[DFT (PBE)] molybdenum tin sulfide MoSnS4 [Cmmm]: cell volume per atom = 22.0 Å^3/atom
[PET-OMAD-S (machine-learned potential)] thortveitite-type In2Si2O7, under biaxial strain of +0.75% in the (100) plane: cell volume per atom = 12.1 Å^3/atom; vs measured: unstrained In2Si2O7 (C2/m): volume = 11.89 Å³/atom (300 K, diffraction)
[DFT (PBEsol)] ordered MgS0.25Se0.75 [Pm]: cell volume per atom = 25.2 Å^3/atom
[SCAN] intermetallic MoRu2Ir2Al4 [P3m1], ε_[0001] = +1.5%, uniaxial: cell volume per atom = 16.5 Å^3/atom